First-principles data

Calculations on orthorhombic Tb$_2$Rh$_3$Sn$_5$ (Cmc2$_1$) with DFT (r2SCAN) (remark: 4f moments left out) yield a magnetic moment of 0.0 μB per atom.
With DFT (r2SCAN), we obtain for cubic CuCoMn₄S₈ (No. 216) a free path beyond which half of the heat is carried at 300 K by the Boltzmann equation in r2SCAN of 91.6 nm and a share of the heat-carrying phonons' scattering that is by four-phonon collisions at 300 K by the Boltzmann equation in r2SCAN of 5.0 %.
With Boltzmann equation in r2SCAN+U, with Cl's mass set to 137.3, we obtain for Cu3Mg(OH)6Cl2 (R-3m) (temperature: 300, grain: 50, mass of: Cl, mass: 137.3) (remark: without scattering by spins) a mean lattice thermal conductivity at 300 K by the Boltzmann equation in r2SCAN+U, with one element's mass changed of 4.27 W/(m K), a lattice thermal conductivity in its best direction at 300 K by the Boltzmann equation in r2SCAN+U, with one element's mass changed of 5.49 W/(m K), a lattice thermal conductivity in its worst direction at 300 K by the Boltzmann equation in r2SCAN+U, with one element's mass changed of 3.66 W/(m K), a ratio of the best direction's lattice thermal conductivity to the worst's at 300 K by the Boltzmann equation in r2SCAN+U, with one element's mass changed of 1.50, a mean lattice thermal conductivity with one isotope of each element at 300 K by the Boltzmann equation in r2SCAN+U, with one element's mass changed of 4.40 W/(m K) and a lattice thermal conductivity along a at 300 K by the Boltzmann equation in r2SCAN+U, with one element's mass changed of 3.66 W/(m K).
With r2SCAN+U, we obtain for double perovskite CaMnTi$_2$O$_6$ (P4$_2$mc) a shear modulus of 104 GPa and a Young's modulus of 262 GPa.
Calculations on Mg2GeO4 (Fd-3m) with r2SCAN0 yield an electronic permittivity of 2.97, a lowest optical vibration at Γ of 219 cm⁻¹ and a highest vibration at Γ, with the longitudinal shift of 844 cm⁻¹.
With r2SCAN with spin-orbit coupling, we obtain for tetragonal In$_2$SnSe (I$\bar{4}$2d) an inversion energy by r2SCAN (negative if inverted) of -0.15 eV.
With hybrid DFT (HSE06), we obtain for monoclinic Ba$_2$MnO$_3$ (C2/c) (temperature: 300) a share of the heat-carrying phonons' scattering that is by four-phonon collisions at 300 K by the Boltzmann equation in HSE06 of 7.0 % and a free path beyond which half of the heat is carried at 300 K by the Boltzmann equation in HSE06 of 25.0 nm.
Calculations on trigonal barium cadmium tantalate (P$\bar{3}$m1) with Boltzmann equation in r2SCAN yield a share of the lattice thermal conductivity that is tunnelling between modes at 300 K by the Boltzmann equation in r2SCAN of 25.00 %, a ratio of the best direction's lattice thermal conductivity to the worst's at 300 K by the Boltzmann equation in r2SCAN of 1.49, a lattice thermal conductivity in its worst direction at 300 K by the Boltzmann equation in r2SCAN of 1.77 W/(m K), a mean width of the phonons, as a share of their frequency, at 300 K by the Boltzmann equation in r2SCAN of 4.50 % and a mean lattice thermal conductivity in r2SCAN at 300 K of 2.36 W/(m K).
With DFT (r2SCAN), we obtain for monoclinic Sr$_2$ScTaO$_6$ (P2$_1$/c) a shear modulus of 91 GPa and a Young's modulus of 231 GPa.
With DFT (r2SCAN), we obtain for cubic magnesium hexaboride (Pm$\bar{3}$m) a formation energy of 0.0 eV per atom.
With DFT (r2SCAN), we obtain for hexagonal KZnAs (P$\bar{6}$m2) a formation energy of -0.6 eV per atom.
Calculations on tetragonal Mo$_2$Si (I4/mcm) with DFT (r2SCAN) yield a bulk modulus of 260 GPa.
With the bands' velocities (r2SCAN, with PBEsol's spin-orbit correction), we obtain for tetragonal Rh$_4$Zn$_3$Sn (P4/mmm) a plasma energy in r2SCAN, with any correction for spin-orbit coupling of 5.54 eV.
With DFT (r2SCAN), we obtain for the (010) face of orthorhombic strontium metavanadate (Pnma) a surface energy of 0.6 J/m².
With DFT (r2SCAN), we obtain for orthorhombic Ti$_3$B$_3$N (Cmcm) a phonon-limited resistivity at 300 K along the best direction in r2SCAN of 31.83 μΩ cm.
With DFT (r2SCAN), we obtain for the (311) face of cubic Tm$_4$NiTl (F$\bar{4}$3m) (without spin polarization) a surface energy of 1.3 J/m².
Calculations on trigonal MnCr$_2$O$_8$ (P$\bar{3}$) with r2SCAN+U yield a shear modulus of 23 GPa and a Young's modulus of 51 GPa.
With DFT (PBEsol), we obtain for RuSn4 (Ccce) a volume of 23 Å³ per atom.
Calculations on trigonal Y$_3$SnSe$_2$ (P$\bar{3}$m1) with r2SCAN, for the best-conducting or the mean polarisation (remark: above a zero of ε1 at 1.49 eV that is too damped to count) yield an energy of the lowest plasmon for the best-conducting or the mean polarisation of 15.30 eV.
Calculations on Cu3VTe2S2 (Cmm2) with r2SCAN+rVV10 yield a shear modulus of 26 GPa and a Young's modulus of 65 GPa.
With DFT (r2SCAN), we obtain for tetragonal TiAl$_2$Si (I4/mmm) a density of 3.63 g/cm³, an energy above competing phases of 30 meV/atom and a states at Fermi level of 0.45 per eV per atom.
Calculations on monoclinic ZnBe$_2$Te$_3$ (Cc) with r2SCAN+rVV10 yield a lattice thermal conductivity along a at 300 K by the Boltzmann equation in r2SCAN of 18.94 W/(m K), a lattice thermal conductivity along b at 300 K by the Boltzmann equation in r2SCAN of 16.70 W/(m K), a lattice thermal conductivity along c at 300 K by the Boltzmann equation in r2SCAN of 18.71 W/(m K), a free path beyond which half of the heat is carried at 300 K by the Boltzmann equation in r2SCAN of 236.6 nm, a mean lattice thermal conductivity with one isotope of each element at 300 K by the Boltzmann equation in r2SCAN of 19.68 W/(m K) and a share of the heat-carrying phonons' scattering that is by four-phonon collisions at 300 K by the Boltzmann equation in r2SCAN of 7.5 %.
With DFT (PBEsol), we obtain for epsilon-iron monosilicide (P2$_1$3) a shear modulus of 153 GPa and a Young's modulus of 379 GPa. When it is measured, the shear modulus is 116.5 GPa (ultrasonic interferometry with synchrotron X-rays) and the Young's modulus is 312 GPa (polycrystal, 273 K, flexural resonance).
Calculations on Ga5As3Te3 (Pmm2) with Boltzmann equation in r2SCAN+rVV10 yield a share of the lattice thermal conductivity that is tunnelling between modes at 300 K by the Boltzmann equation in r2SCAN of 0.97 % and a mean width of the phonons, as a share of their frequency, in r2SCAN with dispersion forces at 300 K of 0.7 %.
Calculations on zinc-blende ZnSe (F$\bar{4}$3m) with DFT (r2SCAN) yield a formation energy of -0.8 eV per atom. Measurements on ZnSe (F-43m) find a formation enthalpy of -163 kJ/mol (298 K).
With DFT (r2SCAN), we obtain for monoclinic AuAsO$_4$ (C2/c) a bulk modulus of 28 GPa.
Calculations on orthorhombic Sc$_6$Co$_2$In (Immm) with DFT (r2SCAN) yield a magnetic moment of 0.0 μB per atom.
With hybrid DFT (HSE06), we obtain for orthorhombic CaTi$_2$SnO$_6$ (Pmm2) a calculated band gap of 3.1 eV.
Calculations on mariinskite (beryllium chromite) with r2SCAN+U yield a free path beyond which half of the heat is carried at 300 K by the Boltzmann equation in r2SCAN+U of 139.7 nm and a share of the heat-carrying phonons' scattering that is by four-phonon collisions at 300 K by the Boltzmann equation in r2SCAN+U of 1.5 %.
Calculations on Cu2SiSe3 (Cc) (temperature: 600, bands: hse06, carriers: holes, doping: 19) with AMSET without the carriers' screening of phonons (r2SCAN's bands fitted to HSE06's, with spin-orbit coupling) yield a mobility of holes at 600 K by AMSET of 53 cm²/(V s), a mobility of holes at 600 K by AMSET along the second-best axis of 24 cm²/(V s), a share of polar phonons in the pure crystal's scattering of holes at 600 K of 90 %, a rate at which polar phonons scatter holes in the pure crystal at 600 K of 44.1 per ps, a mobility with 10¹⁹ holes per cm³ at 600 K by AMSET of 34 cm²/(V s) and a conductivity with 10¹⁹ holes per cm³ at 600 K by AMSET of 55 S/cm.
Calculations on Ta4Ni2C (Fd-3m) with DFT (r2SCAN) yield a bulk modulus of 244 GPa.
Calculations on tetragonal BaSn$_2$P$_2$ (P4$_2$mc) with TASK yield a calculated band gap of 1.6 eV.